Experiment gives BaCoO3 (P-6m2) a volume of 13.11 Å³/atom (diffraction).
Task: estimate the r2SCAN+U result for hexagonal barium cobaltate.
Answer: volume 13.2 Å³/atom

Q: What does r2SCAN+rVV10 give for Mg4AgSb3 (R3m)?
A: The volume is 24.9 Å³/atom.

Task: estimate the r2SCAN+rVV10 result for WNi3P4 (P-6m2).
Answer: volume 12.9 Å³/atom

Q: What does r2SCAN+U give for LaNi2NO5 (P-1)?
A: The volume is 12.3 Å³/atom.

Task: estimate the DFT (r2SCAN) result for YZnGaO4 (P31m).
Answer: volume 12.2 Å³/atom

When MnB2 (P6/mmm) is measured, the volume is 7.92 Å³/atom (diffraction).
Task: estimate the DFT (r2SCAN) result for ReB2-type manganese diboride.
Answer: volume 7.7 Å³/atom

Task: estimate the SCAN result for K3MoN3 (Cmcm).
Answer: volume 19.6 Å³/atom

Task: estimate the r2SCAN+rVV10 result for HgReO3 (P-1).
Answer: volume 15.8 Å³/atom

Q: What does r2SCAN+U give for alpha-Ni2P2O7 (P21/c)?
A: The volume is 10.8 Å³/atom.

Q: What does DFT (r2SCAN) give for MgPo (F-43m)?
A: The volume is 36.9 Å³/atom.

In experiments on V2O5 (Pmmn), the volume is 12.65 Å³/atom (diffraction).
Task: estimate the r2SCAN+rVV10 result for V2O5 (vanadia) (P2_1/c).
Answer: volume 11.1 Å³/atom

Task: estimate the r2SCAN+U+rVV10 result for CoSbO2(PO4) (P2_1/c).
Answer: volume 11.2 Å³/atom

Task: estimate the r2SCAN+U result for Hf2MoO6 (P-1).
Answer: volume 11.2 Å³/atom

Q: What does r2SCAN+rVV10 give for AuAs2P (I-42d)?
A: The volume is 22.3 Å³/atom.

Q: What does r2SCAN+U give for NiAsO4 (P2_1/c)?
A: The volume is 9.4 Å³/atom.

Task: estimate the DFT (r2SCAN) result for CuV8O20 (C2).
Answer: volume 12.7 Å³/atom

Task: estimate the r2SCAN+rVV10 result for Al3Si4Sb3 (C2).
Answer: volume 25.4 Å³/atom

Task: estimate the r2SCAN+rVV10 result for Be3Sb2P4 (P-1).
Answer: volume 19.4 Å³/atom

Q: What does DFT (r2SCAN) give for WNF (P3) (no spin)?
A: The volume is 11.8 Å³/atom.

Task: estimate the DFT (r2SCAN) result for Rh3V2O10 (P42/mnm).
Answer: volume 10.1 Å³/atom

Task: estimate the DFT (r2SCAN) result for HfZrMoAu (P4/nmm).
Answer: volume 18.9 Å³/atom

Q: What does r2SCAN+rVV10 give for Zn2AuSbO6 (Cc)?
A: The volume is 11.6 Å³/atom.

Task: estimate the r2SCAN+U result for Co5O4(AsO4) (F-43m).
Answer: volume 10.5 Å³/atom

Experimentally, Ca3FeRhO6 (R-3c) has a volume of 11.94 Å³/atom (diffraction).
Q: What does r2SCAN+U give for Ca3FeRhO6 (R-3c)?
A: The volume is 11.8 Å³/atom.